{"compound": "Ge2ScGaTe5", "space_group": "R3m", "method": "DFT (LDA)", "volume [Å³/atom]": 27}
{"compound": "TaW3Ge2Si6", "space_group": "Cm", "method": "DFT-PBEsol", "volume [Å³/atom]": 14}
{"compound": "Pb3ZrTi2O9", "space_group": "Cmm2", "system": "+2.4% strain applied along the [010] axis", "method": "MACE-MPA-0 (machine-learned potential)", "volume [Å³/atom]": 14}
{"compound": "hcp ruthenium", "system": "(10-10)-plane biaxial strain: -2.4%", "observed": "unstrained Ru (P63/mmc): volume = 13.57 Å³/atom (diffraction)", "method": "PET-OMat-S (machine-learned potential)", "volume [Å³/atom]": 13}
{"compound": "rocksalt lanthanum monoselenide", "space_group": "Fm-3m", "observed": "volume = 27.60 Å³/atom (diffraction)", "method": "SevenNet-l3i5 (machine-learned potential)", "volume [Å³/atom]": 28}
{"compound": "HfWN2", "space_group": "P-6m2", "system": "+1% biaxial strain in the (10-10) plane", "method": "SevenNet-l3i5 (machine-learned potential)", "volume [Å³/atom]": 11}
{"compound": "perovskite-type LaRh3B", "observed": "volume = 15.27 Å³/atom (diffraction)", "method": "SevenNet-l3i5 (machine-learned potential)", "volume [Å³/atom]": 16}
{"compound": "Sb2S2Te", "space_group": "I4/mmm", "system": "under an applied pressure of 4 GPa", "method": "DFT-PBEsol", "volume [Å³/atom]": 23}
{"compound": "TiAl3 (titanium trialuminide)", "space_group": "Pmm2", "method": "DFT-r2SCAN", "volume [Å³/atom]": 16}
{"compound": "Br2Cl3F3", "space_group": "Cm", "system": "-2.4% strain applied along the [010] axis", "method": "PET-MAD-S 1.6+D3(BJ) (machine-learned potential)", "volume [Å³/atom]": 20}
{"compound": "PbSiC2", "space_group": "P3m1", "method": "DFT-PBE", "volume [Å³/atom]": 14}
{"compound": "La4Se3O4", "space_group": "Amm2", "observed": "volume = 21.02 Å³/atom (298 K, diffraction)", "method": "MACE-MPA-0 (machine-learned potential)", "volume [Å³/atom]": 21}
{"compound": "NbW6MoPt4", "space_group": "Pm", "system": "-1% biaxial strain in the (010) plane", "method": "SevenNet-l3i5 (machine-learned potential)", "volume [Å³/atom]": 16}
{"compound": "AuGaTe2", "space_group": "C2/m", "method": "DFT-r2SCAN", "volume [Å³/atom]": 24}
{"compound": "TiVO4", "space_group": "Pmn21", "system": "(001)-plane biaxial strain: +1.5%", "method": "MACE-MPA-0 (machine-learned potential)", "volume [Å³/atom]": 11}
{"compound": "WMo3N2", "space_group": "Imm2", "system": "-1.5% biaxial strain in the (001) plane", "method": "DFT-PBE", "volume [Å³/atom]": 12}
{"compound": "SnO2", "space_group": "P6422", "observed": "SnO2 (P42/mnm): volume = 11.91 Å³/atom (diffraction)", "method": "rigid-ion Morse (force field)", "volume [Å³/atom]": 24}
{"compound": "WMo3Te8", "space_group": "Pmm2", "method": "rev-vdW-DF2", "volume [Å³/atom]": 26}
{"compound": "Pt3Fe", "space_group": "Cmmm", "system": "+3% biaxial strain in the (001) plane", "observed": "unstrained Pt3Fe (Pm-3m): volume = 14.42 Å³/atom (diffraction)", "method": "PET-OMat-S (machine-learned potential)", "volume [Å³/atom]": 15}
{"compound": "Ti4CN3", "space_group": "Cmmm", "system": "-2% biaxial strain in the (001) plane", "method": "DFT (LDA)", "volume [Å³/atom]": 9}
{"compound": "Ba3Fe2Ge4O14", "space_group": "C2", "method": "PBE+U", "volume [Å³/atom]": 15}
{"compound": "SnSi2CGe2", "space_group": "Imm2", "system": "(010)-plane biaxial strain: +2.4%", "method": "PET-OMAD-S (machine-learned potential)", "volume [Å³/atom]": 20}
{"compound": "MgZnO2", "space_group": "P3m1", "system": "(0001)-plane biaxial strain: +2%", "method": "rigid-ion Morse (force field)", "volume [Å³/atom]": 12}
{"compound": "Y2HgP2Br2", "space_group": "R3m", "method": "DFT (LDA)", "volume [Å³/atom]": 28}